Computed values

Formula, Space group, Case, Method, Remark, Phonon-induced electrical resistivity parallel to the basal plane at 300 K [micro-ohm cm], e-ph resistivity at 300 K (I ∥ c) [micro-ohm cm], Electron-phonon interaction constant lambda, Electronic mean free path at T = 300 K [nm], lab value
Nb2W2MoC5 (niobium tungsten molybdenum carbide), P3m1, -, r²SCAN, -, 25.79, 151.7, 0.540, 4.704, -
intermetallic TaZrWMo, P4mm, -, r²SCAN, -, 16.42, 18.94, 0.875, 3.855, -
D022 TaPd3, -, -, GGA-PBEsol, -, 8.872, 11.88, 0.170, 16.27, -
Sc2SbTe, R3m, -, r²SCAN, -, 43.77, 139.7, 0.352, 4.019, -
HfRu2Ti, P4/mmm, on the lattice of HfRu2In, GGA-PBEsol, -, 7.463, 8.210, 0.152, 30.41, -
TiHfNiAu, P4mm, on the lattice of TiTaNiAu, GGA-PBEsol, -, 13.96, 20.57, 0.238, 8.452, -
intermetallic MgYPdAg, R3m, on the lattice of MgLaPdAg, GGA-PBEsol, -, 14.17, 34.03, 0.385, 7.420, -
intermetallic Zn2NiCu, P4/mmm, -, r²SCAN, -, 6.260, 3.695, 0.211, 18.86, -
intermetallic SrMg6Al2, P4/mmm, -, r²SCAN, -, 10.24, 11.64, 0.287, 15.68, -
intermetallic RuRh2Pt, P4/mmm, -, r²SCAN, -, 7.685, 10.43, 0.449, 7.325, -
V3Mo3Sn2, R32, -, r²SCAN, -, 60.82, 57.65, 0.433, 3.500, -
intermetallic Ti3W3Au2, R32, -, GGA-PBEsol, doubtful, 155.6, 136.9, 1.119, 1.239, -
ScPd5Sb (scandium palladium antimonide), P4/mmm, -, r²SCAN, -, 19.11, 12.24, 0.145, 24.64, -
YCuBC, P4/nmm, -, r²SCAN, -, 22.96, 49.38, 0.525, 7.711, -
D022 NbAl3, -, -, GGA-PBEsol, doubtful, 24.82, 19.28, 0.077, 41.34, -
Hf3TaN4, P-6m2, -, GGA-PBEsol, -, 65.97, 11.24, 0.454, 6.012, -
intermetallic MgCuAl, P-62m, -, r²SCAN, -, 11.22, 7.226, 0.353, 12.92, -
LaZrSi3, P63/mmc, -, r²SCAN, -, 23.77, 26.39, 0.227, 12.68, -
Ni6Ge2Si, P-62m, +1% biaxial strain in the (0001) plane, GGA-PBEsol, -, 17.40, 12.06, 0.217, 11.01, -
Pt2AuCu5, I4/mmm, -, r²SCAN, -, 3.296, 2.928, 0.122, 34.51, -
TaB4, P63/mmc, -, r²SCAN, -, 29.36, 7.143, 0.488, 7.864, -
Nb5MoCN5, P3m1, -, GGA-PBEsol, doubtful, 18.82, 730.9, 0.181, 9.463, -
Sr2Rh3Al, R-3m, -, r²SCAN, -, 28.91, 23.24, 0.341, 7.518, -
TaV5, P-3m1, -, GGA-PBEsol, doubtful, 40.07, 33.32, 1.325, 1.499, -
intermetallic HfNb2Pt, P42/mmc, on the lattice of TiNb2Pt, r²SCAN, -, 43.36, 20.30, 0.339, 5.858, -
TaNbPd, P4/nmm, -, r²SCAN, -, 16.54, 34.71, 0.469, 5.694, -
intermetallic Ru2Pt, P63/mmc, -, GGA-PBEsol, -, 11.50, 14.29, 0.514, 4.713, -
TiHfGa6, P4/mmm, on the lattice of ScHfGa6, GGA-PBEsol, -, 21.38, 21.10, 0.863, 4.533, -
TiN (titanium nitride), -, "+1.5% biaxial strain in the (001) plane, other dimensions held", GGA-PBEsol, -, 17.87, 14.80, 0.739, 3.748, "unstrained TiN (Fm-3m): resistivity 21.7 μΩ cm (bulk); unstrained TiN (face-centred cubic, Fm-3m): resistivity 21.7 μΩ cm"
Mo, Im-3m, "+3% uniaxial strain along [001], other dimensions held", GGA-PBEsol, -, 6.086, 6.176, 0.455, 11.53, "unstrained Mo (Im-3m): resistivity 5.6 μΩ cm (293 K, wire), electron–phonon coupling constant 0.41 (by McMillan's formula, inverted McMillan formula from Tc and the Debye temperature); unstrained Mo (bcc, Im-3m): resistivity 5.3 μΩ cm (bulk)"
AlB2-type TiB2, P6/mmm, -, GGA-PBEsol, -, 5.972, 7.513, 0.116, 40.58, "resistivity 6.6 μΩ cm (single crystal, 298 K, four-point ac impedance), resistivity 6.5 μΩ cm (single crystal, along c, 293 K)"
YNi2Ge2 (yttrium nickel germanide), I4/mmm, -, r²SCAN, -, 29.60, 15.42, 0.449, 5.954, -